formula  symmetry  system  method  remark  result  experiment
Be₄Si₃CN₈  C2  -1.2% uniaxial strain along [001]  EV93  -  mean electronic relative permittivity 4.433; long-wavelength refractive index (mean over directions) 2.106  -
TaNb  Cmme  -  MS-PBEl  -  volume 17.8 Å³/atom  -
MoAs₂ (molybdenum diarsenide)  P6₃/mmc  on the lattice of CrAs2  r2SCAN  without LO-TO splitting  highest zone-center phonon frequency 431 cm-1  -
Pt₄Si₃Ge  Pm  -  PBEsol  -  volume 15.2 Å³/atom  -
HfSnO₄  P2/c  -  HSEsol  -  computed band gap 5.10 eV  -
Ta₃Mn₃Ir₃Al₂Tl  Imm2  -  r²SCAN+rVV10  -  hole mass (harmonic mean over directions) 0.391 m_e; energy of mixing from TaMnIrAl and TaMnIrTl in the F-43m structure 7.152 meV/atom  -
Al₅N₄As  I-4m2  -  PET-OMat-S (machine-learned potential)  -  shear modulus (Hill average) 74.01 GPa; Young's modulus (Hill average) 190.6 GPa; elastic constant C11 240.8 GPa; elastic constant C12 85.75 GPa; elastic constant C13 123.4 GPa; elastic constant C33 201.7 GPa  -
Cs₂Cd₂OSe₂  C2/m  -  PBEsol  -  volume 28.5 Å³/atom  -
MgLi₄P₂  P4₂/mnm  -  TASK  -  computed smallest direct gap 1.241 eV  -
FeB  P-6m2  +2.25% biaxial strain in the (11-20) plane  PET-OMAD-S (machine-learned potential)  -  volume 8.1 Å³/atom  unstrained FeB (Pnma): volume 8.23 Å³/atom (300 K, diffraction)
Mn2FeNi  Pmm2  -  LDA  -  volume 9.9 Å³/atom  -
BeInAlTeSe3  P1  at 1.5 GPa  PBEsol  doubtful  static dielectric constant 10.7  -
Zr₂Bi  I4/mmm  -  PET-MAD-S 1.6 (machine-learned potential)  -  shear modulus (Hill average) 27.91 GPa; Young's modulus (Hill average) 75.77 GPa; elastic constant C11 104.5 GPa; elastic constant C12 78.98 GPa; elastic constant C13 68.84 GPa; elastic constant C33 165.5 GPa  -
rhombohedral aluminium carbide  -  -4.5% uniaxial strain along [1-100], other dimensions held  r2SCAN  -  energy relative to the unstrained cell 27.50 meV/atom; uniaxial stress, positive in tension -17.66 GPa  -
TlInS  Cmcm  -1.6% biaxial strain in the (001) plane  r2SCAN  -  lowest optical phonon at the zone centre (negative if imaginary) 30.14 cm⁻¹  -
KLiO  I4/mmm  -  HSE06  -  density 1.738 g/cm³; mean distance to the nearest neighbour 2.089 Å; lattice constant a 9.427 Å; lattice constant c 5.335 Å; mean distance from the Li site to its 2 nearest neighbours 1.770 Å  -
CsRbTl₂Hg₂S₄  P2  -  N12  -  formation energy -0.47 eV/atom  -
ZnAl₂HfO₆  R3  -  HLE17  -  hole mass (harmonic mean over directions) 2.450 m_e  -
Tl₂CdGeS₄  I-42m  -  r²SCAN+SOC  -  volume 25.1 Å³/atom  -
fluorite calcium fluoride  -  -1% uniaxial strain along [110]  r²SCAN+D4  -  lowest optical phonon at the zone centre (negative if imaginary) 261.0 cm⁻¹; mean electronic relative permittivity 2.198; long-wavelength refractive index (mean over directions) 1.483  unstrained CaF2 (Fm-3m): refractive index 1.434 (average index); unstrained CaF2 (fluorite, Fm-3m): electronic permittivity 2.06 (at optical frequencies)
PdFeOTe  P4/nmm  -  N12-SX  -  net magnetic moment 0.91 μB/atom  -
Rh₂Cd₃AuZn₆  I4mm  -  HSE06  doubtful: the cell and its end members may not have kept one structure  energy of mixing from RhAu2Zn3 and RhCd2Zn3 in the P4/mmm structure -12.98 meV/atom  -
orthorhombic platinum silicide  Pnma  -  vdW-DF-C09  -  volume 15.2 Å³/atom  volume 14.95 Å³/atom (diffraction)
K₂Na₂HgAs₂  R-3m  -  HSE06  -  computed band gap 1.28 eV  -
PtIn₂  Fm-3m  -  PET-OMAD-S (machine-learned potential)  without LO-TO splitting  highest zone-center phonon frequency 137 cm-1  -
AuAl  P-6m2  -  HSE06  without LO-TO splitting  highest zone-center phonon frequency 232 cm-1  -
Y3PdHg2  P-3m1  -  LDA  -  density of states within about 0.2 eV of the Fermi level 0.604 states/eV per atom  -
In₂Ga₃N₃As₂  R3m  -  r2SCAN  -  lowest optical phonon at the zone centre (negative if imaginary) 34.34 cm⁻¹  -
Co₄Al₃Ge  Pmmm  -  r²SCAN+rVV10  -  computed band gap 0.00 eV  -
Sr2ZrPdO6  Fm-3m  -  r²SCAN+D3(BJ)  -  highest zone-centre vibration of the computed cell 836.5 cm⁻¹  -
SnPb₂Si  R3m  -  rev-vdW-DF2  -  density of states within about 0.4 eV of the Fermi level 0.201 states/eV per atom  -
NbGa  Cmcm  -0.5% biaxial strain in the (010) plane  TM  -  mean Fermi velocity 4.593 10⁵ m/s; energy relative to the unstrained cell 1.162 meV/atom; mean in-plane stress, positive in tension -1.886 GPa  -